Calculated properties

formula & symmetry & theory & result & measured \\
\hline
CrB-type ScSi & - & r2SCAN & mean linear thermal expansion at 300 K 9.3 ppm/K; mean linear thermal expansion from 300 to 1000 K 10.3 ppm/K; fully quasi harmonic thermal expansion at 300 K 9.7 ppm/K; electrons part of thermal expansion 0.1 ppm/K; mean Gruneisen parameter at 300 K 1.44; thermal pressure at 300 K 2.9 MPa/K & linear thermal expansion coefficient 9.4 10⁻⁶/K (293 to 853 K) \\
monoclinic AlCuTeSe & Cc & r2SCAN & mean linear thermal expansion at 300 K 9.8 ppm/K; mean linear thermal expansion from 300 to 1000 K 10.4 ppm/K; fully quasi harmonic thermal expansion at 300 K 10.4 ppm/K; mean Gruneisen parameter at 300 K 1.15; thermal pressure at 300 K 1.8 MPa/K; zero point swelling 0.47 % of volume & - \\
scheelite WSrO₄ & - & r2SCAN & mean linear thermal expansion at 300 K 11.8 ppm/K; mean linear thermal expansion from 300 to 1000 K 12.8 ppm/K; fully quasi harmonic thermal expansion at 300 K 12.5 ppm/K; mean Gruneisen parameter at 300 K 1.17; thermal pressure at 300 K 2.5 MPa/K; zero point swelling 0.65 % of volume & linear thermal expansion coefficient 5.86 10⁻⁶/K (in the basal plane, 303 K, quoted from Deshpande and Suryanarayana) \\
orthorhombic perovskite VCaO₃ & - & r²SCAN+U & mean linear thermal expansion at 300 K 8.0 ppm/K; mean linear thermal expansion from 300 to 1000 K 9.1 ppm/K; fully quasi harmonic thermal expansion at 300 K 8.3 ppm/K; mean Gruneisen parameter at 300 K 1.44; thermal pressure at 300 K 4.3 MPa/K; zero point swelling 0.65 % of volume & - \\
WC-type MoN & P6̄m2 & r2SCAN & mean linear thermal expansion at 300 K 7.8 ppm/K; mean linear thermal expansion from 300 to 1000 K 9.0 ppm/K; fully quasi harmonic thermal expansion at 300 K 8.3 ppm/K; electrons part of thermal expansion 0.1 ppm/K; mean Gruneisen parameter at 300 K 2.47; thermal pressure at 300 K 8.3 MPa/K & - \\
tetragonal CuZrSiP & P4/nmm & r2SCAN & mean linear thermal expansion at 300 K 10.0 ppm/K; mean linear thermal expansion from 300 to 1000 K 10.8 ppm/K; fully quasi harmonic thermal expansion at 300 K 10.5 ppm/K; mean Gruneisen parameter at 300 K 1.75; thermal pressure at 300 K 4.3 MPa/K; zero point swelling 0.54 % of volume & - \\
β-SiB₃ & - & r2SCAN & mean linear thermal expansion at 300 K 3.6 ppm/K; mean linear thermal expansion from 300 to 1000 K 5.8 ppm/K; fully quasi harmonic thermal expansion at 300 K 3.7 ppm/K; mean Gruneisen parameter at 300 K 0.80; thermal pressure at 300 K 1.7 MPa/K; zero point swelling 1.01 % of volume & - \\
roquesite (InCuS₂) & - & r2SCAN & mean linear thermal expansion at 300 K 9.1 ppm/K; mean linear thermal expansion from 300 to 1000 K 9.9 ppm/K; fully quasi harmonic thermal expansion at 300 K 9.6 ppm/K; mean Gruneisen parameter at 300 K 1.10; thermal pressure at 300 K 2.0 MPa/K; zero point swelling 0.55 % of volume & - \\
orthorhombic IrSrO₃ & - & r2SCAN & mean linear thermal expansion at 300 K 6.6 ppm/K; fully quasi harmonic thermal expansion at 300 K 6.9 ppm/K; electrons part of thermal expansion -0.1 ppm/K; mean Gruneisen parameter at 300 K 1.30; thermal pressure at 300 K 3.7 MPa/K; zero point swelling 0.66 % of volume & - \\
trigonal Ag₃O & P3̄1m & r2SCAN & mean linear thermal expansion at 300 K 16.1 ppm/K; fully quasi harmonic thermal expansion at 300 K 18.0 ppm/K; mean Gruneisen parameter at 300 K 2.04; thermal pressure at 300 K 5.2 MPa/K; zero point swelling 0.60 % of volume; volume at 300 K 15.50 Å³/atom & volume 15.16 Å³/atom (diffraction) \\
monoclinic TaBa₂N₃ & C2/c & r2SCAN & mean linear thermal expansion at 300 K 10.5 ppm/K; mean linear thermal expansion from 300 to 1000 K 11.2 ppm/K; fully quasi harmonic thermal expansion at 300 K 11.2 ppm/K; mean Gruneisen parameter at 300 K 1.20; thermal pressure at 300 K 2.0 MPa/K; zero point swelling 0.46 % of volume & - \\
hexagonal MgB₂ & - & r2SCAN & mean linear thermal expansion at 300 K 8.8 ppm/K; mean linear thermal expansion from 300 to 1000 K 11.5 ppm/K; fully quasi harmonic thermal expansion at 300 K 9.1 ppm/K; mean Gruneisen parameter at 300 K 1.34; thermal pressure at 300 K 3.8 MPa/K; zero point swelling 1.26 % of volume & linear thermal expansion coefficient 8.3 10⁻⁶/K (298 K, approximate value) \\
monoclinic ScNiSr₃O₆ & C2/c & r²SCAN+U & mean linear thermal expansion at 300 K 11.7 ppm/K; mean linear thermal expansion from 300 to 1000 K 13.0 ppm/K; fully quasi harmonic thermal expansion at 300 K 12.5 ppm/K; mean Gruneisen parameter at 300 K 1.62; thermal pressure at 300 K 4.1 MPa/K; zero point swelling 0.78 % of volume & - \\
tetragonal SrN₂ & I4/mmm & r2SCAN & mean linear thermal expansion at 300 K 17.9 ppm/K; fully quasi harmonic thermal expansion at 300 K 19.8 ppm/K; electrons part of thermal expansion -0.2 ppm/K; mean Gruneisen parameter at 300 K 1.71; thermal pressure at 300 K 3.7 MPa/K; zero point swelling 0.99 % of volume & - \\
orthorhombic Ta₂ZnO₆ & - & r2SCAN & mean linear thermal expansion at 300 K 6.1 ppm/K; mean linear thermal expansion from 300 to 1000 K 7.2 ppm/K; fully quasi harmonic thermal expansion at 300 K 6.3 ppm/K; mean Gruneisen parameter at 300 K 1.17; thermal pressure at 300 K 3.2 MPa/K; zero point swelling 0.55 % of volume & - \\
cubic Co₇Ti₄Ge₆ & Im3̄m & r2SCAN & mean linear thermal expansion at 300 K 10.2 ppm/K; mean linear thermal expansion from 300 to 1000 K 10.8 ppm/K; fully quasi harmonic thermal expansion at 300 K 10.7 ppm/K; mean Gruneisen parameter at 300 K 1.75; thermal pressure at 300 K 5.2 MPa/K; zero point swelling 0.50 % of volume & - \\
orthorhombic SnAg₃ & - & r2SCAN & mean linear thermal expansion at 300 K 24.0 ppm/K; fully quasi harmonic thermal expansion at 300 K 31.0 ppm/K; electrons part of thermal expansion 0.1 ppm/K; mean Gruneisen parameter at 300 K 2.87; thermal pressure at 300 K 6.2 MPa/K; zero point swelling 0.46 % of volume & linear thermal expansion coefficient 21 10⁻⁶/K (298 to 333 K) \\
hexagonal Hf₅Ge₃ & P6₃/mcm & r2SCAN & mean linear thermal expansion at 300 K 7.8 ppm/K; mean linear thermal expansion from 300 to 1000 K 8.2 ppm/K; fully quasi harmonic thermal expansion at 300 K 8.2 ppm/K; mean Gruneisen parameter at 300 K 1.56; thermal pressure at 300 K 3.3 MPa/K; zero point swelling 0.26 % of volume & - \\
HfS2 & R-3m & r²SCAN+rVV10 & mean linear thermal expansion at 300 K 9.6 ppm/K; mean linear thermal expansion from 300 to 1000 K 10.2 ppm/K; fully quasi harmonic thermal expansion at 300 K 10.3 ppm/K; mean Gruneisen parameter at 300 K 0.48; thermal pressure at 300 K 0.78 MPa/K; zero point swelling 0.38 % of volume & - \\
γ-InSe & - & r²SCAN+rVV10 & mean linear thermal expansion at 300 K 10.1 ppm/K; mean linear thermal expansion from 300 to 1000 K 10.4 ppm/K; fully quasi harmonic thermal expansion at 300 K 11.0 ppm/K; mean Gruneisen parameter at 300 K 0.55; thermal pressure at 300 K 0.75 MPa/K; zero point swelling 0.30 % of volume & InSe (phase not stated): linear thermal expansion coefficient 12.4 10⁻⁶/K (along c, 300 K) \\
tetragonal V₃B₂ & P4/mbm & r2SCAN & mean linear thermal expansion at 300 K 5.3 ppm/K; mean linear thermal expansion from 300 to 1000 K 6.8 ppm/K; fully quasi harmonic thermal expansion at 300 K 5.4 ppm/K; mean Gruneisen parameter at 300 K 1.37; thermal pressure at 300 K 4.2 MPa/K; zero point swelling 0.68 % of volume & - \\
eulytite (Bi₄Si₃O₁₂) & - & r2SCAN & mean linear thermal expansion at 300 K 6.2 ppm/K; mean linear thermal expansion from 300 to 1000 K 7.2 ppm/K; fully quasi harmonic thermal expansion at 300 K 6.4 ppm/K; mean Gruneisen parameter at 300 K 0.57; thermal pressure at 300 K 1.2 MPa/K; zero point swelling 0.54 % of volume & linear thermal expansion coefficient 7.07 10⁻⁶/K (single crystal, 300 to 1173 K, mean of measured expansion), Grüneisen parameter 1.88 (298 K) \\
rhombohedral Bi2Se3 & R-3m & r²SCAN+rVV10 & mean linear thermal expansion at 300 K 14.5 ppm/K; mean linear thermal expansion from 300 to 1000 K 14.7 ppm/K; mean Gruneisen parameter at 300 K 0.94; thermal pressure at 300 K 1.3 MPa/K; zero point swelling 0.30 % of volume; volume at 300 K 29.49 Å³/atom & linear thermal expansion coefficient 13.67 10⁻⁶/K (at 270 K, by x-ray diffraction, on a powder), Grüneisen parameter 1.4, volume 28.38 Å³/atom (diffraction) \\
theta-Al₂Cu & I4/mcm & r2SCAN & mean linear thermal expansion at 300 K 14.7 ppm/K; mean linear thermal expansion from 300 to 1000 K 15.8 ppm/K; fully quasi harmonic thermal expansion at 300 K 15.9 ppm/K; electrons part of thermal expansion 0.1 ppm/K; mean Gruneisen parameter at 300 K 1.86; thermal pressure at 300 K 4.9 MPa/K & linear thermal expansion coefficient 16.1 10⁻⁶/K \\
BaAgBi & P63/mmc & r²SCAN+rVV10 & mean linear thermal expansion at 300 K 14.5 ppm/K; mean linear thermal expansion from 300 to 1000 K 14.7 ppm/K; fully quasi harmonic thermal expansion at 300 K 15.9 ppm/K; mean Gruneisen parameter at 300 K 1.30; thermal pressure at 300 K 1.6 MPa/K; zero point swelling 0.28 % of volume & - \\
Ga4AsP3 & P-43m & r2SCAN & mean linear thermal expansion at 300 K 5.6 ppm/K; mean linear thermal expansion from 300 to 1000 K 6.4 ppm/K; fully quasi harmonic thermal expansion at 300 K 5.7 ppm/K; mean Gruneisen parameter at 300 K 0.79; thermal pressure at 300 K 1.4 MPa/K; zero point swelling 0.44 % of volume & - \\
rhombohedral SnCu₄P₁₀ & R3m & r2SCAN & mean linear thermal expansion at 300 K 9.6 ppm/K; mean linear thermal expansion from 300 to 1000 K 10.6 ppm/K; fully quasi harmonic thermal expansion at 300 K 10.0 ppm/K; mean Gruneisen parameter at 300 K 0.96; thermal pressure at 300 K 1.9 MPa/K; zero point swelling 0.60 % of volume & - \\
monoclinic Bi₂Se₃O₁₀ & C2/c & r2SCAN & mean linear thermal expansion at 300 K 12.6 ppm/K; mean linear thermal expansion from 300 to 1000 K 13.5 ppm/K; fully quasi harmonic thermal expansion at 300 K 13.7 ppm/K; mean Gruneisen parameter at 300 K 0.57; thermal pressure at 300 K 1.2 MPa/K; zero point swelling 0.58 % of volume & - \\
cubic AlGa₃P₄ & P4̄3m & r2SCAN & mean linear thermal expansion at 300 K 4.9 ppm/K; mean linear thermal expansion from 300 to 1000 K 5.7 ppm/K; fully quasi harmonic thermal expansion at 300 K 4.9 ppm/K; mean Gruneisen parameter at 300 K 0.73; thermal pressure at 300 K 1.3 MPa/K; zero point swelling 0.47 % of volume & - \\
AlGdO₃ perovskite & Pnma & r2SCAN & mean linear thermal expansion at 300 K 6.6 ppm/K; mean linear thermal expansion from 300 to 1000 K 8.3 ppm/K; fully quasi harmonic thermal expansion at 300 K 6.8 ppm/K; mean Gruneisen parameter at 300 K 1.33; thermal pressure at 300 K 3.9 MPa/K; zero point swelling 0.81 % of volume & - \\
Be2Ge2AsP3 & C2 & r2SCAN & mean linear thermal expansion at 300 K 5.4 ppm/K; mean linear thermal expansion from 300 to 1000 K 6.9 ppm/K; fully quasi harmonic thermal expansion at 300 K 5.5 ppm/K; mean Gruneisen parameter at 300 K 0.75; thermal pressure at 300 K 1.4 MPa/K; zero point swelling 0.70 % of volume & - \\
C49-TiSi₂ & - & r2SCAN & mean linear thermal expansion at 300 K 9.5 ppm/K; mean linear thermal expansion from 300 to 1000 K 10.7 ppm/K; fully quasi harmonic thermal expansion at 300 K 9.8 ppm/K; electrons part of thermal expansion 0.1 ppm/K; mean Gruneisen parameter at 300 K 1.45; thermal pressure at 300 K 3.6 MPa/K & TiSi2 (C49, Cmcm): linear thermal expansion coefficient 10.9 10⁻⁶/K (343 to 643 K, from film stress on Si and sapphire substrates, substrate curvature) \\